Simulation summary

compound, space group, system, method, result, experiment
Mg8Hg3RuS12, P1, -, HSEsol, volume 23 Å³ per atom, -
CrTaO₄, #109, "neutral vacancy on the Ta sublattice, Ta-rich", r2SCAN, formation energy 12.3 eV, -
InSiTe3, P-31m, interstitial P, "r²SCAN+rVV10, against HSE06's band edges", "defect's donor level, below the conduction-band bottom 0.16 eV; defect's acceptor level, above the valence-band top 0.82 eV; defect's deepest level, from the nearer band edge 0.20 eV", -
chalcopyrite AgGaTe₂, -, -, HSE06, volume 31 Å³ per atom, volume = 29.51 Å³/atom (diffraction)
TiCu₃Al₂, #164, -, r2SCAN, shear modulus 62 GPa; Young's modulus 161 GPa, -
ScTi₉N₉, #2, lead dissolved at low concentration, r2SCAN, heat of solution of Pb 6.45 eV; heat of solution of Pb at saturation 6.45 eV; change of volume by one atom of Pb 10.0 Å³, -
Mn₃Al₂Ge, #65, -, r2SCAN, elongation of the equilibrium shape 1.09; flatness of the equilibrium shape 1.09; mean surface energy of the equilibrium shape 1.258 J/m²; formation energy of a 5 nm particle -0.102 eV per atom, -
Mg₂₄ZnNi₇O₃₂, #221, -, r²SCAN+U, density 4.41 g/cm³; energy above competing phases 3 meV/atom, -
Sr₂PdAl₂ (111), #15, -, r2SCAN, surface energy 0.8 J/m², -
Nb₃Ga₂, #127, no spin, r2SCAN, formation energy -0.4 eV per atom, -
Sr₃Al₂O₆, #148, -, r2SCAN, net magnetic moment 0.0 μB per atom, -
Ag₃Au₂Sn, #155, -, r2SCAN, shear modulus 19 GPa; Young's modulus 55 GPa, -
NdNi₆Ge₄, #187, -, LDA, density 9.03 g/cm³; energy above competing phases 11 meV/atom; states at Fermi level 0.64 per eV per atom, -
KDyO₂, #166, -, r2SCAN, volume 16 Å³ per atom, -
A15 Mo3Sn, Pm-3n, (110) surface, r²SCAN+rVV10, work function 4.6 eV, -
Cu2BeSnS4, I-4, -, HSE06, calculated band gap 1.7 eV, -